anti-K2NiF4-type Sr$_{4}$P$_{2}$O(110), terminated by a half-occupied layer of Sr over Sr$_{2}$P$_{2}$O, from the bulk band edges by HSE06 hybrid DFT -> IP 2.35 eV
half-Heusler RhTiSb(100) in F$\bar{4}$3m, cubic, terminated by Rh over TiSb, from the bulk band edges by r2SCAN meta-GGA -> IP 4.44 eV
Cu$_{2}$AgPS$_{4}$(101) in I$\bar{4}$2m, tetragonal, terminated by a half-occupied layer of Ag over S, from the bulk band edges by r2SCAN meta-GGA -> IP 4.99 eV
SnGe$_{2}$Si(001) in I$\bar{4}$2d, tetragonal, terminated by a half-occupied layer of Ge over SnSi, from the bulk band edges by r2SCAN meta-GGA -> IP 4.58 eV
MnK$_{2}$F$_{6}$(10$\bar{1}$0) in P6$_{3}$mc, hexagonal, terminated by a half-occupied layer of K over F, from the bulk band edges by r2SCAN+U -> IP 7.78 eV
MoNaSbO$_{5}$(100) in P2$_{1}$/c, monoclinic, terminated by Sb over O, from the bulk band edges by r2SCAN meta-GGA -> IP 5.79 eV
AgCaSb(11$\bar{2}$0) in P6$_{3}$mc, hexagonal, terminated by AgCaSb over AgCaSb, from the bulk band edges by HSE06 hybrid DFT -> IP 3.64 eV
Zn$_{4}$SeS$_{3}$(10$\bar{1}$16) in R3m, rhombohedral, terminated by Zn$_{4}$SeS$_{3}$ over Zn$_{4}$SeS$_{3}$, from the bulk band edges by r2SCAN meta-GGA -> IP 5.93 eV
defect chalcopyrite Ga$_{2}$CdSe$_{4}$(102), terminated by Se over CdGa$_{2}$Se$_{3}$, from the bulk band edges by HSE06 hybrid DFT -> IP 6.69 eV
paralstonite barium calcium carbonate, (10-10) face, terminated by O over O and Ca, from the bulk band edges by HSE06 hybrid DFT -> IP 7.46 eV
ZnCd$_{2}$Te$_{3}$(101) in Cc, monoclinic, terminated by Te over Cd$_{2}$ZnTe, from the bulk band edges by HSE06 hybrid DFT -> IP 5.69 eV
Sn$_{2}$HfBa$_{3}$O$_{9}$(01$\bar{1}$1) in P$\bar{3}$m1, trigonal, terminated by HfSn$_{2}$O$_{6}$ over Ba$_{3}$O$_{3}$, from the bulk band edges by r2SCAN meta-GGA -> IP 6.05 eV
Zn$_{7}$MgO$_{8}$(10$\bar{1}$0) in P3m1, trigonal, terminated by Zn$_{2}$O$_{2}$ over MgZnO$_{2}$, from the bulk band edges by HSE06 hybrid DFT -> IP 7.12 eV
Cd$_{4}$Te$_{3}$S(010) in Pmm2, orthorhombic, terminated by CdTe over CdTe and CdS, from the bulk band edges by r2SCAN+rVV10 -> IP 5.42 eV
V$_{3}$SrO$_{9}$(010) in C222$_{1}$, orthorhombic, terminated by 2 O over 2 V, from the bulk band edges by HSE06 hybrid DFT -> IP 8.81 eV
weberite-type NbGd$_{3}$O$_{7}$(110) in C222$_{1}$, orthorhombic, terminated by O over 2 O, from the bulk band edges by HSE06 hybrid DFT -> IP 6.90 eV
Mg2MnTe3 in Cc, (33-1) surface, ending in Mg2MnTe3 over Mg2MnTe3, from the bulk band edges by r2SCAN+rVV10 -> IP 5.95 eV
AlCuCOCl$_{4}$(001) in P$\bar{1}$, triclinic, terminated by 2 Cl over CuAlCO, from the bulk band edges by r2SCAN+rVV10 -> IP 6.80 eV
Sr$_{2}$Sn(Se$_{4}$)(OH)$_{6}$·6H$_{2}$O(1$\bar{1}$0) in P$\bar{1}$, triclinic, terminated by H (out of OH$_{3}$) over O, H, Sr, OH$_{2}$ (out of OH$_{3}$) and 2 O, from the bulk band edges by r2SCAN+rVV10 -> IP 4.58 eV
Nd2TeS2 in P-3m1, (0001) surface, ending in S over Nd, from the bulk band edges by r2SCAN+rVV10 (remark: 4f levels left out) -> IP 5.91 eV
Sb$_{2}$Se$_{3}$(20$\bar{1}$) in C2/m, monoclinic, terminated by Se over Sb, from the bulk band edges by HSE06 hybrid DFT -> IP 4.94 eV; vs measured: Sb2Se3 (orthorhombic, Pbnm setting, Pnma): ionisation energy 5.13 eV ((100) face, XPS valence band edge and secondary electron cut-off)
Ag2HgSiSe2S2 in C2, (100) surface, ending in half a plane of Ag over Se, from the bulk band edges by r2SCAN meta-GGA -> IP 5.11 eV
Ca$_{2}$Sr$_{2}$P$_{2}$O(101) in I4/mmm, tetragonal, terminated by Sr over P, from the bulk band edges by r2SCAN meta-GGA -> IP 2.67 eV
LiNbO3-type TiZnO$_{3}$(11$\bar{2}$0) in R3c, rhombohedral, terminated by a half-occupied layer of O over a half-occupied layer of O and O, from the bulk band edges by r2SCAN meta-GGA -> IP 6.85 eV
Mn$_{2}$Rb$_{3}$Cl$_{7}$(001) in I4/mmm, tetragonal, terminated by Cl over Rb, from the bulk band edges by HSE06 hybrid DFT -> IP 6.28 eV
alpha-Bi$_{2}$Mg$_{3}$(10$\bar{1}$1), terminated by Mg over Bi, from the bulk band edges by r2SCAN+rVV10 -> IP 3.62 eV
In2S3 in I41/amd, (001) surface, ending in 2 S over 2 In, 2 S and In, from the bulk band edges by HSE06 hybrid DFT -> IP 6.69 eV
Ag$_{2}$BaSiS$_{4}$(001) in I222, orthorhombic, terminated by Ag over 2 S, from the bulk band edges by r2SCAN meta-GGA -> IP 4.78 eV
scheelite NbLuO$_{4}$(112) in I4$_{1}$/a, tetragonal, terminated by O over 2 O, from the bulk band edges by HSE06 hybrid DFT -> IP 8.56 eV
Ce2O2Te in I4/mmm, (101) surface, ending in half a plane of Te over O, from the bulk band edges by r2SCAN meta-GGA -> IP 3.72 eV
In$_{2}$TeSe$_{4}$(101) in I4/m, tetragonal, terminated by Se over In, from the bulk band edges by r2SCAN+rVV10 -> IP 5.91 eV
Cu$_{2}$BiYO$_{2}$S$_{2}$(100) in P4mm, tetragonal, terminated by BiCuOS over YCuOS, from the bulk band edges by HSE06 hybrid DFT -> IP 5.06 eV